Computed values

Formula; Symmetry; Case; experimental value; Theory; Remark; Result
ordered Mg0.25Cd0.25Zn0.5O; Amm2; (0 1 0) slab, 3.9 Å thin film; -; r2SCAN+rVV10; doubtful: it includes the strain energy of another functional's geometry; surface energy 2.96 J/m²
LiAg; I41/amd; (0 0 1) slab, 7.5 Å thin film; -; PBE; -; "mean distance to the nearest neighbour 2.782 Å; distance between the film's outermost nuclei 6.155 Å; shortest distance between two atoms 2.765 Å"
ScInO3; R-3; -; -; PBEsol; -; bulk modulus 178 GPa
ZrTa2Si9C12; P31m; -; -; PBEsol; -; "density of states within about 0.4 eV of the Fermi level 0.236 states/eV per atom; energy of mixing from TaSi3C4 and ZrSi3C4 in the P3m1 structure -0.332 meV/atom"
ordered Hf0.5Zr0.5SeTe; P2/m; Sb dopant on a Te site, 12.5% Sb substitution; -; PBE+D3(BJ); -; density of states within about 0.4 eV of the Fermi level 0.292 states/eV per atom
bcc W; -; -; volume 15.85 Å³/atom (298 K, diffraction); PBEsol; -; volume 15.7 Å³ per atom
ZrO2; P42/nmc; P dopant on an O site, sublattice concentration 1/16; -; PBE; -; "net spin moment of the cell 1 μB; largest spin moment on one atom 0.391 μB"
Al5GaSb6; Cm; (0 1 0) slab, 6.6 Å thin film; -; SevenNet-l3i5 (machine-learned potential); -; surface energy 0.46 J/m²
In; -; (0001)-oriented slab, with a thickness of about 8 Å; -; PBE; -; density of states within about 0.2 eV of the Fermi level 0.507 states/eV per atom
ordered Sn0.5Si0.5O2; C2221; -; -; SevenNet-l3i5 (machine-learned potential); -; volume 17.5 Å³ per atom
CuPt-ordered GaP0.5As0.5; -; -; GaP0.5As0.5 (alloy, F-43m): smallest direct gap 2.04 eV (polycrystal, 1e+17 carriers per cm³, 300 K, electroreflectance); WC; -; theoretical smallest direct gap 0.671 eV
InGa5S6; -; ultrathin sheet; -; PW91; doubtful; ionization potential 6.37 eV
In3GaP4; Amm2; Pb substituting for Ga, under -0.75% of biaxial strain in the (001) plane, 1 in 4; -; PBEsol; -; theoretical gap between filled and empty levels 0.000 eV
ordered Zr0.5Ti0.5N; P-6m2; (11-20) slab, 7.6 Å thin film; -; LDA; -; density of states within about 0.2 eV of the Fermi level 0.520 states/eV per atom
Al4PAs2Sb; Pmm2; -; -; MACE-MPA-0 (machine-learned potential); -; formation energy -0.42 eV per atom
Sn3Ge2Si; P3m1; -; -; LDA; -; density of states within about 0.4 eV of the Fermi level 0.078 states/eV per atom